{"formula": "NiTiB6N6F6", "sg": "P312", "xc": "r2SCAN+rVV10", "average volume per atom [Å³/atom]": 10.2}
{"formula": "Y7Co5Ni12", "sg": "No. 164", "xc": "PBEsol", "enthalpy of formation [eV/atom]": -0.33}
{"formula": "CuMgNiCoSe4", "sg": "No. 156", "xc": "r2SCAN+rVV10", "enthalpy of formation [eV/atom]": -0.51}
{"formula": "Li2Ca2NdYF12", "sg": "P1", "case": "(101) surface", "xc": "r2SCAN", "surface energy σ [J/m^2]": 0.76}
{"formula": "Sr2LaFe3O9", "sg": "No. 165", "xc": "r2SCAN+U", "site magnetic moment (max.) [μB]": 3.72, "saturation magnetization [T]": 0.00, "magnetic energy difference ΔE = E_other − EFM (lowest-energy other order) [meV per magnetic atom]": -15, "experiment": "ordered moment 3.28 μB (for Fe, 5 K, neutron powder diffraction)"}
{"formula": "hexagonal FeInO3", "xc": "r2SCAN+U", "mass per unit volume [g/cm^3]": 6.14, "energy above the lowest-energy combination of other phases [meV atom⁻¹]": 11}
{"formula": "CsRb4GeO3(NH)(NH2)", "sg": "No. 2", "xc": "G0W0 with the Bethe-Salpeter equation (from r2SCAN)", "calculated G0W0+BSE optical gap [eV]": 3.14, "G0W0-BSE energy of the first direct exciton [eV]": 3.15, "calculated excitonic binding energy entering the optical bandgap [eV]": 0.77}
{"formula": "MnSi2", "sg": "No. 64", "xc": "r2SCAN", "magnetization M [μB per atom]": 0.01}
{"formula": "Cu2Cd2O5", "sg": "No. 141", "xc": "r2SCAN", "magnetization M [μB per atom]": 0.00}
{"formula": "Mn2Pd (311)", "sg": "No. 227", "xc": "r2SCAN", "surface energy σ [J/m^2]": 0.99}
{"formula": "Sc4As2S3", "sg": "No. 12", "xc": "r2SCAN+rVV10", "enthalpy of formation [eV/atom]": -1.93}
{"formula": "AuSiNS", "sg": "Pna21", "xc": "r2SCAN+rVV10", "enthalpy of formation [eV/atom]": -0.66}
{"formula": "Ca2PbTe3", "sg": "I4/mmm", "xc": "HSE06", "calculated energy band gap [eV]": 1.70}
{"formula": "SrMn2P2", "sg": "I4/mmm", "xc": "r2SCAN+rVV10", "site magnetic moment (max.) [μB]": 3.60, "saturation magnetization [T]": 0.00, "magnetic energy difference ΔE = E_other − EFM (lowest-energy other order) [meV per magnetic atom]": -441}
{"formula": "Zr2WN4", "sg": "No. 176", "xc": "HSE06", "calculated Eg (direct) [eV]": 0.53, "mass per unit volume [g/cm^3]": 8.31}
{"formula": "Li5(B2H7)2(BH4)3", "sg": "No. 65", "xc": "r2SCAN", "magnetization M [μB per atom]": 0.00}
{"formula": "Li3NbO3", "sg": "R-3", "xc": "r2SCAN", "mass per unit volume [g/cm^3]": 4.08, "energy above the lowest-energy combination of other phases [meV atom⁻¹]": 166, "crystal binding energy relative to isolated atoms [eV/atom]": 4.99}
{"formula": "ZnSnSiO5", "sg": "No. 14", "xc": "r2SCAN+rVV10", "average volume per atom [Å³/atom]": 12.3}
{"formula": "La2Fe3O7", "sg": "P21", "xc": "r2SCAN", "shear modulus μ [GPa]": 37, "tensile modulus [GPa]": 99}
{"formula": "Ti8MnAl7", "sg": "No. 139", "xc": "PBEsol", "mass per unit volume [g/cm^3]": 4.23, "electronic density of states at the Fermi level N(EF) [per eV per atom]": 0.95}
{"formula": "AlPO4", "sg": "No. 174", "xc": "r2SCAN", "enthalpy of formation [eV/atom]": -2.61, "experiment": "AlPO4 (P3221): formation enthalpy -1734 kJ/mol (298.15 K, HF solution calorimetry of Juza et al.)"}
{"formula": "CuInSiSe4", "sg": "No. 82", "case": "light: 638, lifetime: 1, gap: HSE06, bands: semilocal, shift: -0.3", "xc": "HSE06, with r2SCAN's spin-orbit correction and a shift set by hand", "remark": "with an input set by hand", "calculated bandgap of the PV cell absorber [eV]": 1.80}
{"formula": "LaAlTiO5", "sg": "No. 15", "case": "no spin", "xc": "r2SCAN", "calculated energy band gap [eV]": 3.49}
{"formula": "Cu4AgZn4Ga", "sg": "No. 83", "xc": "r2SCAN+rVV10", "enthalpy of formation [eV/atom]": -0.08}